CuGa2Te4 [P-42m, tetragonal] by r²SCAN+rVV10 => atomic volume 28.9 Å³/atom
AgNb3VS8 [R3m, rhombohedral] by r²SCAN+rVV10 => atomic volume 18.6 Å³/atom
SrGdCoO4 [I4mm] by r²SCAN+U => atomic volume 12.1 Å³/atom
La6P2TeS3 [C2/m, monoclinic] by r²SCAN+rVV10 => atomic volume 27.4 Å³/atom
Sr3BiRhO6 [R-3c, rhombohedral] by r2SCAN => atomic volume 14.6 Å³/atom
LiInAs2O7 [C2, monoclinic] by r2SCAN => atomic volume 12.7 Å³/atom
Sc3Mo3Ru10B4 [Amm2] by r2SCAN => atomic volume 13.2 Å³/atom
RaSnS2 [P21/c] by r²SCAN+rVV10 => atomic volume 30.6 Å³/atom
α-NaCaAlF6 by r2SCAN => atomic volume 12.7 Å³/atom; vs measured: NaCaAlF6 (P321): volume = 12.95 Å³/atom (diffraction)
Ca2InSn [P21/m, monoclinic] by r2SCAN => atomic volume 30.8 Å³/atom
La(OH)S [P21/m, monoclinic] by r2SCAN => atomic volume 18.5 Å³/atom
Pt12AgGa3 [P4/mmm, tetragonal] by r2SCAN => atomic volume 15.1 Å³/atom